{"formula": "ScRh3", "sg": "#221", "xc": "r2SCAN+D4", "magnetization M [μB per atom]": 0.00}
{"formula": "Ba2GdInTe5", "sg": "#36", "xc": "PBE0", "remark": "in its own antiferromagnetic order", "magnetization M [μB per atom]": 0.00}
{"formula": "molybdenum(III) sulfide (Mo2S3)", "sg": "#11", "xc": "r2SCAN+rVV10", "magnetization M [μB per atom]": 0.03}
{"formula": "PrNi5", "sg": "#191", "xc": "optB88-vdW", "remark": "4f moments left out", "magnetization M [μB per atom]": 0.23}
{"formula": "CdI2-type manganese diiodide", "xc": "vdW-DF-cx", "remark": "in its own antiferromagnetic order", "magnetization M [μB per atom]": 0.00}
{"formula": "ferrite (elemental iron)", "experiment": "saturation moment per atom = 2.2 μB (bcc)", "xc": "LAK", "magnetization M [μB per atom]": 2.76}
{"formula": "FeV2O4", "sg": "Fd-3m", "experiment": "saturation moment per atom = 0.279 μB (spinel, 4.2 K)", "xc": "HSE06 hybrid DFT", "magnetization M [μB per atom]": 1.14}
{"formula": "Y-124 (Y-124)", "xc": "vdW-DF-cx", "magnetization M [μB per atom]": 0.00}
{"formula": "CoSb2O6", "sg": "P42/mnm", "xc": "B3LYP", "remark": "in its own antiferromagnetic order", "magnetization M [μB per atom]": 0.00}
{"formula": "hcp dysprosium", "sg": "#194", "experiment": "saturation moment per atom = 10.2 μB (extrapolated to 0 K)", "xc": "GGA-PBEsol", "remark": "4f moments left out", "magnetization M [μB per atom]": 0.00}
{"formula": "Magnéli phase V5O9", "sg": "P-1", "xc": "LAK", "magnetization M [μB per atom]": 0.50}
{"formula": "Ni2VGa", "sg": "#225", "xc": "vdW-DF2", "magnetization M [μB per atom]": 0.00}
{"formula": "ThRh3", "sg": "#221", "xc": "vdW-DF-cx", "magnetization M [μB per atom]": 0.00}
{"formula": "dithorium trisulfide (Th2S3)", "sg": "#62", "xc": "DFT-LDA", "magnetization M [μB per atom]": 0.00}
{"formula": "calcite-type vanadium(III) borate", "sg": "#167", "experiment": "saturation moment per atom = 0.362 μB (single crystal, static magnetisation)", "xc": "r2SCANh", "magnetization M [μB per atom]": 0.40}
{"formula": "iridium trisilicide (IrSi3)", "sg": "#186", "xc": "HSE06+D3", "magnetization M [μB per atom]": 0.00}
{"formula": "NaCl-type thulium(II) telluride", "case": "4f electrons not frozen in the core", "xc": "revPBE", "magnetization M [μB per atom]": 0.55}
{"formula": "2-manganese tetraphosphide", "xc": "rVV10", "magnetization M [μB per atom]": 0.00}
{"formula": "Er", "sg": "P63/mmc", "experiment": "saturation moment per atom = 9.1 μB (0 K)", "xc": "revTPSS", "remark": "4f moments left out", "magnetization M [μB per atom]": 0.00}
{"formula": "C1b MnPtSn", "experiment": "saturation moment per atom = 1.17 μB (ground state)", "xc": "optB88-vdW", "magnetization M [μB per atom]": 1.21}
{"formula": "cubic uranium(IV) oxide", "xc": "rev-vdW-DF2", "magnetization M [μB per atom]": 0.67}
{"formula": "trimolybdenum heptaantimonide (Mo3Sb7)", "sg": "#229", "xc": "revTPSS", "magnetization M [μB per atom]": 0.00}
{"formula": "V4O7", "sg": "P-1", "xc": "vdW-DF-cx", "magnetization M [μB per atom]": 0.55}
{"formula": "cubic Laves phase LaRh2", "xc": "DFT-LDA", "magnetization M [μB per atom]": 0.00}
{"formula": "K3GdF6", "sg": "#14", "xc": "BLYP", "magnetization M [μB per atom]": 0.70}
{"formula": "Co2TiGa", "sg": "#225", "experiment": "saturation moment per atom = 0.188 μB (at 4.2 or 5 K)", "xc": "B3LYP", "remark": "in its own antiferromagnetic order", "magnetization M [μB per atom]": 0.00}
{"formula": "YCo3B2", "sg": "P6/mmm", "xc": "MS2", "remark": "in its own antiferromagnetic order", "magnetization M [μB per atom]": 0.00}
{"formula": "B20 MnSi", "sg": "P213", "experiment": "saturation moment per atom = 0.2 μB (cubic B20, single crystal, SQUID magnetometry)", "xc": "revTPSS", "magnetization M [μB per atom]": 0.50}
{"formula": "Ti2Ga", "sg": "#194", "xc": "GGA-PBEsol", "magnetization M [μB per atom]": 0.00}
{"formula": "dwornikite (NiSO4·H2O)", "xc": "optB86b-vdW", "remark": "in its own antiferromagnetic order", "magnetization M [μB per atom]": 0.00}
{"formula": "BaFeF4", "sg": "Cmc21", "xc": "r2SCAN meta-GGA", "remark": "in its own antiferromagnetic order", "magnetization M [μB per atom]": 0.00}
{"formula": "GdScS3", "sg": "#62", "xc": "AM05", "remark": "in its own antiferromagnetic order", "magnetization M [μB per atom]": 0.00}